Calculated properties

Crystal, Symmetry, System, Functional, Computed bandgap [eV], measured
Cu4 Ga2 Sc1 Zr1, P-6m2, -, PBEsol, 0.00, -
In1 Lu1 N4 Sc2, I4/mmm, -, HSE06, 1.67, -
Ca2CuInS4, I-42m, -, PBEsol, 0.94, -
ScGaN2, R-3m, "+2% uniaxial strain along [0001], other dimensions held", r2SCAN, 1.84, -
γ'-MoC, P63/mmc, at 12 GPa, PBEsol+DMFT, 0.00, "MoC (NaCl type, Fm-3m) at ambient pressure: band gap = 0 eV (a metal, no gap)"
Hg2 S5 Se1 Zn4, R3m, "+2% biaxial strain in (0001), no Poisson relaxation", CAM-B3LYP, 4.01, -
In3Ga2Sb3Te3, Pmm2, -, HISS, 1.07, -
B2 PdCu, -, -, PBEsol, 0.00, "band gap = 0 eV (metallic, no gap)"
Hg1 Mg1 Se3 Zn1, P3m1, -, HSE06, 1.20, -
Ga1 P1 Sr1, P3m1, -, HSE06, 0.15, -
SiO2, R32, at 10 GPa, OFR2, 5.27, "SiO2 (α-quartz, P3121) at ambient pressure: band gap = 8.9 eV"
Hf1 In2 Zn2 Zr3, I4mm, -, r2SCAN, 0.00, -
K1 Rb1 Se1, P4_2/mmc, -, B3LYP, 3.04, -
Cd3 Se7 Zn4, R3m, -1% (0001) biaxial strain, GW (G0W0 from r²SCAN), 1.73, -
Ca1 Cd1 I6 Sr1, P312, -, mBEEF, 3.18, -
1T-tantalum disulfide, -, "+2.4% biaxial strain in (0001), no Poisson relaxation", LDA (VWN)+SOC, 0.00, -
C1 O1 Sc2, R-3m, -, PBEsol, 0.40, -
CrB-type tantalum monoboride, -, shear strain of +1.5% between the [100] and [010] directions, revTPSS, 0.00, "unstrained TaB (Cmcm): band gap = 0 eV (a metal, no gap)"
Ca1 Sr2 Te3, P-3m1, -, HSE06, 2.42, -
TaPd2Al, P4/mmm, "+2% biaxial strain in the (001) plane, other dimensions held", r2SCAN, 0.00, -
scandium oxysulfide, P-3m1, +1.5% (0001) biaxial strain, sX-LDA, 3.02, -
Ca1 Mg2 P2, P-3m1, -, MN15-L, 1.88, -
tantalum hemicarbide, P-31m, -, HSE06, 0.00, "Ta2C (hexagonal): band gap = 0 eV (metallic, no gap)"
Ni1 Pt1 Ru4, Cmmm, at the lattice parameters of Fe4PtNi, PBEsol+SOC, 0.00, -